{"formula": "NiPd", "sg": "P-3m1", "case": "2 + 2 superlattice", "xc": "PBE", "ρ [g/cc]": 10.24, "mean nearest-neighbour distance [Å]": 2.535, "lattice constant a [Å]": 2.693, "unit-cell parameter c [Å]": 8.522, "mean bond length at the Ni site for 12-fold coordination [Å]": 2.614, "mean bond length at the Pd site for 12-fold coordination [Å]": 2.719}
{"formula": "HfTiSi2", "sg": "Pmc21", "case": "1 + 1 superlattice", "xc": "r2SCAN", "ρ [g/cc]": 7.367, "mean nearest-neighbour distance [Å]": 2.525, "lattice constant a [Å]": 3.702, "length of lattice vector b [Å]": 5.122, "unit-cell parameter c [Å]": 6.716, "mean bond length at the Ti site for 7-fold coordination [Å]": 2.685}
{"formula": "BaSnAsI", "sg": "#25", "xc": "PBE", "ρ [g/cc]": 3.736, "mean nearest-neighbour distance [Å]": 3.015, "lattice constant a [Å]": 4.359, "length of lattice vector b [Å]": 5.448, "unit-cell parameter c [Å]": 8.571, "mean bond length at the Sn site for 2-fold coordination [Å]": 2.755}
{"formula": "InAlSbAs", "sg": "R3m", "xc": "PBEsol", "ρ [g/cc]": 4.899, "mean nearest-neighbour distance [Å]": 2.556, "lattice constant a [Å]": 4.338, "unit-cell parameter c [Å]": 21.12, "mean bond length at the Al site for 4-fold coordination [Å]": 2.608}
{"formula": "Hf₂ZrSnH₈", "sg": "#166", "case": "superlattice with a 2 + 2 repeat", "xc": "r2SCAN", "ρ [g/cc]": 7.678, "mean nearest-neighbour distance [Å]": 2.038, "lattice constant a [Å]": 3.295, "unit-cell parameter c [Å]": 79.36, "mean bond length at the Zr site for 8-fold coordination [Å]": 2.080, "mean bond length at the Sn site for 8-fold coordination [Å]": 2.751}
{"formula": "matlockite-type BaFBr", "sg": "#129", "xc": "PBEsol", "ρ [g/cc]": 5.290, "mean nearest-neighbour distance [Å]": 2.894, "lattice constant a [Å]": 4.474, "unit-cell parameter c [Å]": 7.410, "mean bond length at the Br site for 18-fold coordination [Å]": 3.775, "experiment": "density = 4.96 g/cm³ (tetragonal), a = 4.508 Å"}
{"formula": "Cs₂Na₂TeS", "sg": "#11", "case": "superlattice with a 2 + 2 repeat", "xc": "PBE", "ρ [g/cc]": 3.606, "mean nearest-neighbour distance [Å]": 3.177, "lattice constant a [Å]": 8.379, "length of lattice vector b [Å]": 5.093, "unit-cell parameter c [Å]": 10.18, "conventional-cell β [degrees]": 90.12}
{"formula": "Co₂NiPdSi₃Ge", "sg": "#6", "case": "superlattice with a 1 + 1 repeat", "xc": "PBE", "ρ [g/cc]": 7.004, "mean nearest-neighbour distance [Å]": 2.315, "lattice constant a [Å]": 5.367, "length of lattice vector b [Å]": 3.231, "unit-cell parameter c [Å]": 6.014, "conventional-cell β [degrees]": 90.67}